First-principles data

[PET-MAD-S 1.6 (machine-learned potential)] CsF6Ta in Fm-3m (remark: without LO-TO splitting): top zone-centre optical mode = 681 cm-1
[AM05] H6LiNa2Rh in P-3m1, +1.6% biaxial (0001) strain at constant perpendicular cell length: E_strain = 0.820 meV/atom, average in-plane normal stress (+ tensile, − compressive) = 0.840 GPa
[vdW-DF3-opt1] InV3 in Pm-3n: calculated band gap = 0.00 eV; vs experiment: band gap = 0 eV (A15, a metal, no gap)
[HSE06] Ba2Cl6Sr in P-62m, strained +4.5% in shear between [1-100] and [0001]: calculated band gap = 5.56 eV
[WC] HfO7Si2V in C2 (remark: doubtful: it includes the strain energy of another functional's geometry): enthalpy of formation = -2.74 eV atom⁻¹
[HISS] Au3Ca2Si in R-3m: calculated band gap = 0.00 eV
[LDA] Ru3Si2Zn in P4/mmm: near-Fermi-level density of states (DOS, window half-width ≈ 0.2 eV) = 0.633 states/eV per atom
[PET-OMat-S (machine-learned potential)] BO4Ta in F-43m: bulk modulus = 132 GPa
[LDA] MgLaAl2 in P4/mmm: near-Fermi-level density of states (DOS, window half-width ≈ 0.2 eV) = 0.476 states/eV per atom
[r²SCAN] Sb2O3 in P-421c: V/N = 17.9 Å^3/atom; vs experiment: Sb2O3 (Fd-3m): volume = 17.17 Å³/atom (diffraction)
[HSE03] RuSe2 in Pnnm: calculated lowest direct band-gap energy E_dir = 1.954 eV
[r²SCAN+SOC] C4HfSi2Ta in P3m1: calculated band gap = 0.00 eV
[PBEsol] CaPb2SnTe4 in P4/mmm, +1.2% biaxial strain in the (001) plane: V/N = 33.3 Å^3/atom
[MS1] BiHf2N in P6_3/mmc: calculated band gap = 0.00 eV
[PBEsol] ordered Ta0.25Nb0.75 in P4/nmm: frequency of the lowest Γ-point optical mode (negative values denote imaginary frequencies) = 22.13 cm-1, 300 K lattice-scattering resistivity in the basal plane = 18.36 uOhm cm, c-axis ρ_e-ph at 300 K = 19.65 uOhm cm, electron-phonon coupling parameter = 1.204, mean free path of electrons at 300 K = 2.616 nm
[PBEsol] S3SnSr in Pnma: calculated band gap = 0.93 eV
[PBEsol] LaNiO4 in P-1, under uniaxial strain of -1% in the [001] direction: calculated band gap = 0.00 eV
[r²SCAN] BrF2Li in P6_3/mmc: harmonic mean of the directional hole effective masses = 0.970 m₀
[RPA@r²SCAN] NbW3 in P4/mmm: enthalpy of formation = -0.04 eV atom⁻¹
[HISS+SOC] AuInPdTi in F-43m, keeping the TiPdCuIn lattice: near-Fermi-level density of states (DOS, window half-width ≈ 0.2 eV) = 0.381 states/eV per atom, ⟨v_F⟩ = 6.008 10⁵ m/s
[r²SCAN+SOC] NbRh2W3 in Fmm2 (remark: doubtful: it includes the strain energy of another functional's geometry): enthalpy of formation = 0.10 eV atom⁻¹
[r²SCAN] ordered Na2AuP0.5Sb0.5 in Amm2: frequency of the lowest Γ-point optical mode (negative values denote imaginary frequencies) = 41.44 cm-1
[HSE12s] InCoCu2Sn8 in I4/mmm: V/N = 23.5 Å^3/atom
[r²SCAN] BaMgSe4Sn in P4/nbm: harmonic mean of the directional hole effective masses = 0.773 m₀